Simulation summary

CuBiF₄ (space group R3̄m, rhombohedral), at 10 GPa by DFT (r2SCAN) → cell parameter a 3.995 Å, unit cell dimension c 16.41 Å, density 7.653 g cm⁻³, mean distance to the closest neighbouring atom 2.187 Å, minimum first-shell coordination distance d_min of Cu 2.172 Å, largest Cu–ligand distance in the first coordination shell 2.367 Å
SnSi₅C₆ (space group Cm, monoclinic) by PET-OMAD-S+D3(BJ) (machine-learned potential) → heat of formation -0.1 eV atom⁻¹
CoNiZnSn (space group P4mm, tetragonal), -2.4% biaxial strain in the (001) plane by PET-OMat-S (machine-learned potential) → strain energy Es 6.125 meV atom⁻¹, average in-plane stress (σxx + σyy)/2 (tensile > 0) -2.632 GPa
La₂Mn₅B₂ (space group R3̄m, rhombohedral) by DFT (PBE) → cell volume per atom 15 Å3/atom
Sn₃SiO₈ (space group R3̄, rhombohedral), -1.5% biaxial strain in the (10-10) plane by PET-OMat-S (machine-learned potential) → strain energy Es 6.414 meV atom⁻¹, average in-plane stress (σxx + σyy)/2 (tensile > 0) -6.734 GPa
YBaCuMnO5 (space group P4mm) by DFT (PBE) → average DOS within approximately ±0.2 eV of the Fermi level 0.228 states/eV per atom, degree of spin polarisation around EF 68.65 %, largest atomic spin magnetic moment 3.269 μB
CaZnO2 (space group Cmmm) by DFT (PBEsol) → mh* (harmonic average over directions) 3.708 m_0
Mg₂CuO₃ (space group Immm, orthorhombic), +0.8% uniaxial strain along [010] by MACE-MPA-0 (machine-learned potential) → cell volume per atom 10 Å3/atom
MnTe (space group P63/mmc), +1.5% biaxial strain in the (11-20) plane, other dimensions held by DFT (PBEsol) → mean distance to the closest neighbouring atom 2.788 Å, minimum first-shell coordination distance d_min of Mn 2.788 Å, largest Mn–ligand distance in the first coordination shell 3.141 Å
Al₃InP₄ (space group P4̄3m, cubic) by GW (G0W0@PBE) → calculated band-gap energy 2.3 eV
MgZnTi2O6 (space group R3), +1% biaxial strain in the (0001) plane, other dimensions held by WC (remark: doubtful) → mh* (harmonic average over directions) 2.093 m_0
RuNi (space group P4/mmm, tetragonal), +3% uniaxial strain along [100], other dimensions held by DFT (PBEsol) → mean distance to the closest neighbouring atom 2.562 Å, minimum first-shell coordination distance d_min of Ni 2.562 Å, largest Ni–ligand distance in the first coordination shell 2.639 Å
LaLuO₃ (lanthanum lutetium oxide) (space group C2/m, monoclinic) by DFT (PBE) → cell volume per atom 15 Å3/atom
Ga₂CS (space group R3m, rhombohedral) by DFT (PBE) → calculated Eg^dir 1.133 eV
gamma-triphosphorus pentanitride, +1.2% biaxial strain in the (001) plane by PBEsol+D3(BJ) → cell volume per atom 9 Å3/atom [experiment: unstrained P3N5 (Imm2): volume 9.25 Å³/atom (diffraction)]
MgHg₂ZnO₄ (space group Pmmm, orthorhombic), at 16 GPa by BLYP → average DOS within approximately ±0.2 eV of the Fermi level 0.127 states/eV per atom
Rb₂CsScF₆ (space group I4/m, tetragonal) by LAK → electron effective mass m* 0.51 m_0
In₂O (indium suboxide) (space group Pn3̄m, cubic) by PET-MAD-S 1.6 (machine-learned potential) → cell volume per atom 21 Å3/atom
PdSe₂ (palladium diselenide) (space group Pa3̄, cubic), -2% uniaxial strain along [111] by PET-MAD-S 1.6 (machine-learned potential) → cell volume per atom 20 Å3/atom [experiment: unstrained PdSe2 (Pbca): volume 21.20 Å³/atom (diffraction)]
CoCu2 (space group Fm-3m) by DFT-LDA → largest atomic spin magnetic moment 1.223 μB
Li₂TaNbO₆ (space group R3̄, rhombohedral) by HSE06@PBE → calculated Eg^dir 5.013 eV
ZnIn₂S₄ (ZIS), two-dimensional (2D) nanosheet by DFT (PBEsol) → cell parameter a 3.863 Å, mean distance to the closest neighbouring atom 2.414 Å, thickness t measured between outermost atomic centres 9.411 Å
K₂PbAs₂ (space group Ibam, orthorhombic) by DFT (r2SCAN) → minimum optical phonon frequency ω_min at the Γ point (imaginary modes negative) 32.46 1/cm
In2PAs (space group P-4m2) by DFT (PBE) → total-energy difference E − E_R3̄m -215.3 meV atom⁻¹